Calculated properties

HSE06+D3 run on SrGeSe2 [P21/c] finished: theoretical electronic band gap = 2.18 eV
HSE06 hybrid DFT run on V16Se15Cl [Fmm2] finished: theoretical electronic band gap = 0.26 eV
r2SCAN meta-GGA run on Cu3FeS4 [P3m1] finished: theoretical electronic band gap = 0.00 eV
HSE06 hybrid DFT run on Na3GeTe3 [P21/c] finished: theoretical electronic band gap = 2.06 eV
r2SCAN meta-GGA run on Ti2Co11 [R-3m] finished: theoretical electronic band gap = 0.00 eV
DD-r2SCANH with spin-orbit coupling run on LiPa3O8 [Pm-3m] finished: theoretical electronic band gap = 4.43 eV
HSE06 hybrid DFT run on HoAgS2 [P3m1] (remark: 4f levels left out) finished: theoretical electronic band gap = 3.08 eV
HSE06 hybrid DFT run on Hf3TiSn4O12 [Pm] finished: theoretical electronic band gap = 3.46 eV
HSE06 hybrid DFT run on SrGa2Br6 [P42/m] finished: theoretical electronic band gap = 4.52 eV
HSE06 hybrid DFT run on TiNbSbO6 [P21/c] finished: theoretical electronic band gap = 3.42 eV
r2SCAN meta-GGA run on FeSn4 [P4/mmm] finished: theoretical electronic band gap = 0.00 eV
HSE06 hybrid DFT run on sapphire (Al2O3) finished: theoretical electronic band gap = 8.10 eV [observed: band gap = 9.0 eV (sapphire)]
r2SCAN meta-GGA run on Hf3TaRu4 [Im-3m] finished: theoretical electronic band gap = 0.00 eV
HSE06 hybrid DFT run on Al11O15N [P1] finished: theoretical electronic band gap = 5.96 eV
HSEsol run on Cs2HgGeTe4 [I-42m] finished: theoretical electronic band gap = 1.19 eV
r2SCAN meta-GGA run on Bi2Ga4O9 [Pbam] finished: theoretical electronic band gap = 3.41 eV [observed: band gap = 2.75 eV (powder)]
HSE06 hybrid DFT run on LuSc2N3 [P-3m1] finished: theoretical electronic band gap = 0.84 eV
r2SCAN meta-GGA run on ZrMnAl [Amm2] finished: theoretical electronic band gap = 0.00 eV
HSE06 hybrid DFT run on double perovskite Ba2InNbO6 finished: theoretical electronic band gap = 5.20 eV
HSE06 hybrid DFT run on Ag8Cd4Sn3ReSe12S4 [Cm] finished: theoretical electronic band gap = 0.42 eV
HSE06 hybrid DFT run on Hf3As [C2/c] finished: theoretical electronic band gap = 0.00 eV
r2SCANh run on Mo3Zn3N [Fd-3m] finished: theoretical electronic band gap = 0.00 eV
r2SCAN meta-GGA run on Ag7CdCr8Hf8S32 [Fmm2] finished: theoretical electronic band gap = 0.00 eV
r2SCANh run on ZrTi7O16 [P1] finished: theoretical electronic band gap = 3.73 eV
HSE06 hybrid DFT run on SrCu2GeS4 [I-42m] finished: theoretical electronic band gap = 1.97 eV [observed: SrCu2GeS4 (trigonal): band gap = 2.8 eV]
HSE06+D3 run on InS [P63/mmc] finished: theoretical electronic band gap = 1.70 eV [observed: InS (orthorhombic, Pnnm): band gap = 1.9 eV]
r2SCAN+D4 run on Ta3NbSe2 [P4mm] finished: theoretical electronic band gap = 0.00 eV
HSE06 hybrid DFT run on GeV16Si7O56 [R-3] finished: theoretical electronic band gap = 3.82 eV
G0W0 with spin-orbit coupling run on monoclinic BiScO3 finished: theoretical electronic band gap = 3.96 eV
revTPSS run on YZrN2 [R-3m] finished: theoretical electronic band gap = 0.00 eV
HSE06 hybrid DFT run on NaGeN [P63mc] finished: theoretical electronic band gap = 2.66 eV
HSE06 hybrid DFT run on CuMo17N36 [R3m] finished: theoretical electronic band gap = 0.00 eV